Calculated properties

Q: What does DFT-r2SCAN give for the (110) surface of zinc-blende CdTe in F-43m (9.1 Å film)?
A: The electron affinity is 3.71 eV.
In the lab, CdTe (F-43m) shows an electron affinity of 4.28 eV (p-type).

Q: What does r2SCAN+SOC give for Pt in Fm-3m?
A: The volume per atom is 15.3 Å3/atom.
Measurements on Pt (Fm-3m) find a volume of 15.09 Å³/atom (diffraction).

Task: estimate the DFT-PBE result for monoclinic Mg2ZnSi3N6 in Cm.
Answer: min. internuclear distance 1.649 angstrom

Q: What does DFT-r2SCAN give for InGaP2 in Cm?
A: The lattice parameter a is 13.50 angstrom, the unit cell dimension b is 3.986 angstrom and the cell length c is 11.44 angstrom.

Task: estimate the PET-OMat-S (machine-learned potential) result for GaBAs2 in P3m1.
Answer: volume per atom 18.6 Å3/atom

Task: estimate the DFT-PBEsol result for orthorhombic KYCdAs2 in Cmc2_1.
Answer: volume per atom 26.1 Å3/atom

Task: estimate the revTPSS result for tetragonal Ag4WO4 in I4/mmm.
Answer: electron band mass 0.32 m₀

Q: What does DFT-PBEsol give for hexagonal MgY2C2 in P-6m2?
A: The lattice parameter a is 3.737 angstrom and the cell length c is 7.395 angstrom.

Task: estimate the DFT-PBEsol result for tetragonal RuRhAl2 in P4/mmm.
Answer: B0 215 GPa

Q: What does DFT-PBE give for Si4Sn3Ge in P-43m?
A: The density of states N(E) averaged over approximately EF ± 0.4 eV is 0.038 states/eV per atom, the Hill-averaged shear modulus GH is 39.91 GPa, the Hill-averaged Young's modulus is 97.62 GPa, the Γ-point frequency of the computational cell's topmost phonon branch is 347.5 cm⁻¹, the ΔH_mix relative to SiSn (F-43m) and SiGe (F-43m) is 23.81 meV per atom and the νH is 0.223.

Task: estimate the PBE+D3 result for Si5C4Ge in I-4.
Answer: theoretical band gap 0.91 eV

Q: What does DFT-PBEsol give for rock salt TaC in Fm-3m?
A: The density of states N(E) averaged over approximately EF ± 0.2 eV is 0.317 states/eV per atom and the ⟨vF⟩ is 9.634 10⁵ m/s.

Q: What does DFT (LDA) give for a substitutional Al impurity at the Sn site in delta-AuSn in P6_3/mmc (doped with 25% aluminum)?
A: The density of states N(E) averaged over approximately EF ± 0.4 eV is 0.323 states/eV per atom.

Q: What does DFT-r2SCAN give for orthorhombic NbTiO4 in Cmmm?
A: The density of states N(E) averaged over approximately EF ± 0.2 eV is 0.558 states/eV per atom.

Task: estimate the DFT-PBE result for the tetragonal ordered Mg0.75Zn0.25O(110) surface in P4/mmm (t_film = 4.3 Å).
Answer: ionization potential (IP) 4.93 eV

Task: estimate the HSE06@PBE result for the wurtzite CdS(11-20) surface in P6_3mc (t_film = 4.1 Å).
Answer: electron affinity 3.52 eV
Measurements on CdS (P63mc) find an electron affinity of 4.5 eV.